When rhombohedral Ti3Cr2Si2C7 (R3m, No. 160) is calculated with r²SCAN, the volume is 12 Å³ per atom.

When Cu2HgSiSeTe3 (Cm) (-1.2% uniaxial strain along [100]) is calculated with r²SCAN, the lattice constant a is 8.454 Å, the lattice constant b is 8.581 Å, the lattice constant c is 7.169 Å, the density is 6.409 g/cm³, the mean distance to the nearest neighbour is 2.489 Å and the shortest distance from Cu to its first shell of neighbours is 2.424 Å.

We ran r2SCAN+SOC on ScIrFeGa (F-43m) and found that its net magnetic moment is 0.5 μB per atom.

We ran GGA-PBEsol on tetragonal MgHfZn intermetallic (P4/nmm, No. 129) and found that its volume is 19 Å³ per atom.

We ran HSE on tetragonal yttrium copper manganese germanide (YCuMnGe2) (I-4m2, No. 119) (under uniaxial strain of +1.5% in the [110] direction, other dimensions fixed) and found that its calculated band gap is 0.0 eV.

When rhombohedral Sn2Ge3S2Se3 (R3m, No. 160) is calculated with r2SCAN+rVV10, the formation energy is -0.3 eV per atom.

When BaMg2SeS2 (Immm) is calculated with r²SCAN, the highest zone-centre vibration of the computed cell is 320.4 cm⁻¹ and the energy of mixing from BaMg2S3 and BaMg2Se3 in the Immm structure is -9.199 meV/atom.

We ran MS0 on BeZnTe2 (Pmn21) and found that its volume is 25 Å³ per atom.

When monoclinic TiSSe (P2_1/m, No. 11) is calculated with r2SCAN+rVV10, the volume is 21 Å³ per atom.

When tetragonal barium magnesium zirconium selenide (BaMgZrSe4) (P4/nbm, No. 125) (+0.8% (001) biaxial strain) is calculated with r²SCAN, the volume is 33 Å³ per atom.

When cubic Al (aluminium) (Im-3m, No. 229) is calculated with rSCAN, the density of states within about 0.2 eV of the Fermi level is 0.395 states/eV per atom, the Drude plasma energy (mean over directions) is 13.68 eV, the resistivity times mean free path, ρλ (mean over directions) is 4.573 10⁻¹⁶ Ω m² and the energy relative to the fcc structure is 127.3 meV/atom. When Al (Fm-3m) is measured, the plasma energy is 14.98 eV and the product of resistivity and mean free path is 7.6 10⁻¹⁶ Ω m² (single crystal, by Fuchs' model, residual resistivity against thickness).

We ran HSE on Sn6GeSi3 (R3m) and found that its calculated band gap is 0.0 eV.

When tetragonal vanadium niobium carbide (VNbC2) (I4_1/amd, No. 141) is calculated with LDA (remark: doubtful: it includes the strain energy of another functional's geometry), the formation energy is -0.5 eV per atom.

We ran HSE on tetragonal beryllium cadmium telluride (Be4CdTe5) (I-4m2, No. 119) (uniaxial strain ∥ [001]: -1.6%) and found that its lowest optical phonon at the zone centre (negative if imaginary) is 42.42 cm⁻¹.

When chalcopyrite beryllium silicon nitride is calculated with HISS, the calculated band gap is 5.7 eV.

We ran optB86b-vdW on rhombohedral sodium beryllium arsenide (NaBe4As3) (R-3m, No. 166) and found that its calculated band gap is 0.6 eV.

We ran TPSS on orthorhombic tantalum zirconium silicide (Ta2ZrSi6) (C222, No. 21) and found that its volume is 15 Å³ per atom.

When monoclinic scandium thallium indium selenide (Sc3Tl2InSe6) (C2/m, No. 12) is calculated with r²SCAN (remark: without LO-TO splitting), the highest zone-center phonon frequency is 267 cm⁻¹.

We ran SG4 on hexagonal francium scandium sulfide (FrScS2) (P6_3/mmc, No. 194) and found that its formation energy is -1.6 eV per atom.

We ran r2SCAN+D3(BJ) on Ba2MgSb2 (Cmc21) and found that its calculated band gap is 1.0 eV.

When MgCl2 (I-42d) is calculated with GGA-PBEsol, the mean electronic relative permittivity is 2.318, the long-wavelength refractive index (mean over directions) is 1.522 and the birefringence (extraordinary less ordinary index) is 0.007. In experiments on MgCl2 (chloromagnesite), the refractive index is 1.675 (at 589 nm, single value).

When rhombohedral beryllium zinc selenide (BeZnSe2) (R3m, No. 160) is calculated with HSE, the calculated smallest direct gap is 3.413 eV.

We ran DSH on baddeleyite-type NbNO (P2_1/c, No. 14) and found that its calculated band gap is 2.9 eV. Measurements on NbNO (P21/c) find a band gap of 2.1 eV (film).

We ran LDA on tetragonal Cu2AuZn3 intermetallic (P4/mmm, No. 123) and found that its volume is 13 Å³ per atom.